crystal & space group & system & method & cell volume per atom [Å^3/atom] & observed \\
\hline
trigonal TaWSe$_4$ & P-3m1, no. 164 & - & PBE+D3(BJ) & 20.6 & - \\
cubic LiV$_2$O$_4$ & Fd-3m, no. 227 & +0.75% biaxial strain in the (001) plane & GGA-PBEsol & 9.7 & unstrained LiV2O4 (Fd-3m): volume 10.00 Å³/atom (295 K, diffraction) \\
TaNbC2 & R-3m & - & PW91 & 11.4 & - \\
hcp scandium & - & - & MACE-MPA-0 (machine-learned potential) & 24.3 & volume 24.81 Å³/atom (diffraction) \\
hexagonal trivanadium tetrasulfide & P6$_3$/m, no. 176 & -0.8% uniaxial strain along [11-20] & WC & 16.1 & unstrained V3S4 (P63/m): volume 16.99 Å³/atom (295 K, diffraction) \\
hexagonal Li$_2$MnV$_3$O$_8$ & P6$_3$mc, no. 186 & - & GGA-PBE & 10.0 & - \\
tetragonal TiVO$_4$ & I-4m2, no. 119 & -3.6% uniaxial strain along [001] & GGA-PBE & 11.2 & - \\
Ti3Nb2CN4 & R3m & +2% uniaxial strain along [0001] & PET-OMAD-S (machine-learned potential) & 10.0 & - \\